First-principles data

crystal & symmetry & case & observed & theory & bulk modulus [GPa] \\
\hline
niobium arsenide & No. 109 & - & bulk modulus 179.6 GPa (tetragonal, powder, 300 K, high-pressure XRD) & DFT-r2SCAN & 172 \\
AsTeU & No. 139 & - & - & r2SCAN+rVV10 & 75 \\
BaIr2Zn3 & No. 191 & - & - & DFT-r2SCAN & 108 \\
PSnSr & No. 129 & - & - & DFT-r2SCAN & 45 \\
BaCuLaTe3 & No. 63 & - & - & r2SCAN+rVV10 & 38 \\
V5C4 & I4/m & - & - & DFT-r2SCAN & 243 \\
B3Re5Sc & No. 69 & - & - & DFT-r2SCAN & 330 \\
GdSb2 & Cmce & - & - & r2SCAN+rVV10 & 64 \\
O3-potassium chromite & - & - & - & DFT-r2SCAN & 129 \\
MgTlY & No. 189 & - & - & DFT-r2SCAN & 60 \\
Rb2O2 & P63/mmc & no spin & - & DFT-r2SCAN & 29 \\
CsKSe & No. 216 & - & - & r2SCAN+rVV10 & 16 \\
Be2Hf & No. 191 & treated as non-magnetic & - & DFT-r2SCAN & 131 \\
As2KNbO8 & No. 148 & - & - & r2SCAN+rVV10 & 16 \\
infinite-layer FeO2Sr & - & - & - & r2SCAN+U & 116 \\
Li2IrCuZn2 & P3m1 & - & - & DFT-r2SCAN & 97 \\